First-principles data

We ran PBEsol on CaCuAl4Ge2 in R-3m and found that its formation energy is -0.3 eV/atom. When CsRbS in F-43m is calculated with r2SCAN, the min. optical phonon freq. at Γ (imag. as negative) is 70.38 cm^-1, the Tr(κL)/3 at 300 K is 1.308 W/m·K and the average lattice thermal conductivity of the isotopically pure crystal at 300 K is 1.310 W/m·K. When Co3In2Ge in Cmmm is calculated with vdW-DF2, the average DOS within approximately ±0.2 eV of the Fermi level is 0.838 states/eV per atom. We ran LDA on WTaRuNi in Pmmm (remark: doubtful: it includes the strain energy of another functional's geometry) and found that its formation energy is -0.1 eV/atom. When ScCu5S in P4/mmm is calculated with HSE06, the average DOS within approximately ±0.2 eV of the Fermi level is 0.356 states/eV per atom. We ran SevenNet-0 (machine-learned potential) on GeSi11C2 in R3m (under uniaxial strain of -2.4% in the [0001] direction) and found that its V/N is 17 A^3/atom. We ran PBEsol on Au2InSn in Pm and found that its cell length a is 3.797 Å, its b lattice parameter is 4.176 Å, its c lattice constant is 5.561 Å, its ρ_calc is 12.44 g/cm3, its average nearest-neighbor distance is 2.791 Å and its β angle of the conventional unit cell is 108.2 deg. In experiments on unstrained CuAlSnSe4 (tetragonal), the band gap is 1.9 eV. We ran LDA on CuAlSnSe4 in I-4 (-2% isotropic strain within the (001) plane) and found that its computed energy band gap is 0.3 eV. When Mg3Zn2O5 in C2/m (+1.5% isotropic strain within the (010) plane) is calculated with PBEsol, the computed direct gap Eg,dir is 2.624 eV. When RbIO3 (R3m) is measured, the optical gap is 4.0 eV (at an unstated temperature). When RbIO3 in Pmn21 is calculated with PBEsol+D3(BJ), the computed energy band gap is 1.1 eV. We ran LDA (VWN) on Sc3Ni2Cd in P4/mmm and found that its computed energy band gap is 0.0 eV. When Cu2IrGa in P4/mmm is calculated with PET-OMAD-S (machine-learned potential), the elastic tensor component C44 is 89.58 GPa, the νH is 0.334, the longitudinal wave velocity of the polycrystalline aggregate is 4.763 km/s, the aggregate shear-wave velocity VS is 2.381 km/s and the Debye temperature ΘD from the average sound velocity is 341.6 K.